Simulation summary

## Pd3NdH4 (I4/mmm)
r2SCAN+rVV10 results
density: 8.67 g cm⁻³
density of states at the Fermi level: 0.252 per eV per atom

## W2Ge (P-1)
DFT-r2SCAN results
mean atomic volume: 18 Å^3/atom

## Ni4CoLa (Cmmm), (201) facet
DFT-r2SCAN results
work function: 3.6 eV

## Co3Sc2Si5 (C2/c)
DFT-r2SCAN results
remark: the magnetic order is undecided
total magnetic moment per atom: 0.0 μ_B/atom

## dilithium oxide (P63/mmc)
DFT-HSE06 results
calculated energy gap: 7.2 eV
observed: Li2O (Fm-3m): band gap = 8.0 eV

## V6Sr5O18 (C2/m)
DFT-r2SCAN results
remark: the magnetic order is undecided
total magnetic moment per atom: 0.0 μ_B/atom

## Fe9O14 (P-1)
r2SCAN+U results
modulus of rigidity: 86 GPa
tensile modulus: 224 GPa

## In2SbSe5 (Pm)
r2SCAN+rVV10 results
total magnetic moment per atom: 0.0 μ_B/atom

## AlMnNaO3 (R3m)
r2SCAN+U results
bulk modulus: 131 GPa

## CuAl3O6 (P2/m)
DFT-r2SCAN results
total magnetic moment per atom: 0.0 μ_B/atom

## NiAl3O8H4 (P-1)
r2SCAN+U results
bulk modulus: 144 GPa

## Cu3Sm2O6 (C2/m)
r2SCAN+U results
stabilisation energy of spiral magnetic order with respect to the lowest-energy collinear order: 2.5 meV per magnetic atom
turn angle per unit length of the magnetic spiral: 236 ° per nm
pitch length of the magnetic spiral: 15 Å
deviation from collinearity of the nearest mutually rotated spins in the spin spiral: 66 °

## Ba2TeF2 (I4/mmm)
derived from the RPA on the volume (on r2SCAN's orbitals) results
density (RPA): 5.50 g cm⁻³

## NaCrTe2 (P63/mmc)
DFT-r2SCAN results
bulk modulus: 39 GPa

## Sc4Se5 (C2/m)
r2SCAN+rVV10 results
mean atomic volume: 22 Å^3/atom

## PbTi8HfSi2C6 (P3m1)
DFT-r2SCAN results
density: 6.42 g cm⁻³
ΔE vs. competing phases: 41 meV atom⁻¹
cohesive energy of the solid: 6.52 eV/atom
density of states at the Fermi level: 0.39 per eV per atom

## Li6Sb2O7 (P1)
a learned potential, on a structure that the potential relaxed and DFT didn't results
mean atomic volume of the structure optimised with a machine-learned potential and not with DFT: 10.10 Å^3/atom
MLIP formation energy (MLIP-relaxed structure, no DFT relaxation): -2.031 eV/atom
MLP-predicted formation energy with respect to competing phases for a structure relaxed by the MLP only, without DFT: 45 meV atom⁻¹

## Ca4GeSi4O14·5H2O (P1)
r2SCAN+rVV10 results
total magnetic moment per atom: 0.0 μ_B/atom

## AgCs (Pm-3m)
the RPA on the volume (on r2SCAN's orbitals) results
RPA equilibrium volume: 42.51 Å^3/atom

## Al4Ni3Mn (R-3m)
DFT-r2SCAN results
total magnetic moment per atom: 0.0 μ_B/atom

## FeB-type PtY (Pnma)
DFT-r2SCAN results
modulus of rigidity: 35 GPa
tensile modulus: 96 GPa

## ZnGeSb2 (R3m)
r2SCAN+D4 results
density: 5.60 g cm⁻³
ΔE vs. competing phases: 69 meV atom⁻¹
density of states at the Fermi level: 0.18 per eV per atom

## Ni5Mn3Nb (R3)
DFT-r2SCAN results
density: 8.24 g cm⁻³
ΔE vs. competing phases: 188 meV atom⁻¹
cohesive energy of the solid: 4.47 eV/atom
density of states at the Fermi level: 0.73 per eV per atom

## MgB2O4 (C2/c)
DFT-r2SCAN results
mean atomic volume: 9 Å^3/atom